Calculated properties

[revPBE] MgPb in Pmma, +1.5% biaxial strain in the (001) plane (remark: doubtful): density of states within about 0.2 eV of the Fermi level = 0.403 states/eV per atom
[HSE03] NaTaO3 in R3c: computed band gap = 3.88 eV [measured: NaTaO3 (perovskite): band gap = 4.0 eV (undoped photocatalyst)]
[revTPSS] FeCoPd in Imm2: density of states within about 0.2 eV of the Fermi level = 1.018 states/eV per atom, mean Fermi velocity = 2.749 10⁵ m/s, spin polarisation near the Fermi level = -72.60 %, largest spin moment on one atom = 2.801 μB
[PBE] MoIrCoNi in Pmmm, +4.5% shear strain between [100] and [001]: density of states within about 0.2 eV of the Fermi level = 1.090 states/eV per atom, mean Fermi velocity = 2.451 10⁵ m/s
[GFN1-xTB (tight binding)] hcp Sn in P63/mmc: volume = 20.1 Å³ per atom [measured: Sn (I41/amd): volume = 27.05 Å³/atom (diffraction)]
[PBE] covellite CuS, ε_[0001] = +2.4%, uniaxial: volume = 17.6 Å³ per atom [measured: unstrained CuS (P63/mmc): volume = 16.96 Å³/atom (295 K, diffraction)]
[r2SCAN+D3(BJ)] Na5In3O4 in Pmm2, #25, uniaxial ε_[010] = +1%, ε⊥ = 0: computed band gap = 0.00 eV
[PBE] TiSiC2 in R3m, #160: lattice constant a = 3.192 Å, lattice constant c = 16.11 Å, density = 3.504 g/cm³, mean distance to the nearest neighbour = 1.939 Å, shortest distance from Si to its first shell of neighbours = 1.910 Å, longest distance from Si to its first shell of neighbours = 1.933 Å
[LDA+U] FeMgO3 in R-3, #148, ε_[0001] = +2%, uniaxial: net magnetic moment = 0.80 μB per atom
[GW (G₀W₀@PBE)] C in R-3, #148: computed band gap = 4.61 eV [measured: C (diamond, Fd-3m): band gap = 5.4 eV (298 K)]
[PBEsol] Fe3MnLa4Si4 in P-4m2, #115, +1.5% equibiaxial strain in (110): computed band gap = 0.00 eV
[PBEsol] WVTi2Si8 in C222, #21: density of states within about 0.4 eV of the Fermi level = 0.360 states/eV per atom
[r2SCAN] GaTi6Sb in P-6m2, #187, at p = 7.5 GPa: volume = 16.1 Å³ per atom
[MACE-MPA-0 (machine-learned potential)] HfSi2O6 in C222, #21: formation energy = -3.13 eV per atom
[rSCAN] Ag4Sc in I4/m, #87, at p = 8 GPa: computed band gap = 0.00 eV
[optB88-vdW] Hg in C2/m, #12: volume = 30.3 Å³ per atom [measured: Hg (P21/c): volume = 45.13 Å³/atom (diffraction)]
[PET-OMAD-S (machine-learned potential)] InBP2 in P3m1, #156: lowest optical phonon at the zone centre (negative if imaginary) = 94.91 cm⁻¹
[PBE] SbInSe2Te, isolated sheet: formation energy = -0.28 eV per atom
[PBE] TiHf2C3 in P-3m1, #164: formation energy = -0.94 eV per atom
[PBEsol] vacancy-ordered double perovskite Rb2SnCl6 in Fm-3m: mean electron effective mass = 0.48 electron masses
[LDA] zinc-blende GaN in F-43m, #216: bulk modulus = 202 GPa [measured: GaN (wurtzite, P63mc): bulk modulus = 187 GPa (high-pressure X-ray diffraction)]
[r2SCAN] Pb3HfTi2O9 in Cmmm: computed band gap = 2.48 eV
[PET-OMAD-S (machine-learned potential)] ZnO: volume = 11.8 Å³ per atom [measured: volume = 11.90 Å³/atom (298 K, diffraction)]
[PBE] VWMo2S8 in P3m1: computed band gap = 0.00 eV